DFT results

r2SCAN predicts that As substituting for Ta in KTaO3 in Pm-3m (1 in 8) has a theoretical largest eigenvalue gap in the neighborhood of the Fermi level of 2.040 eV and a theoretical HOMO-LUMO gap of 2.040 eV. In the lab, undoped KTaO3 (Pm-3m) shows a band gap of 3.5 eV (powder, diffuse reflectance).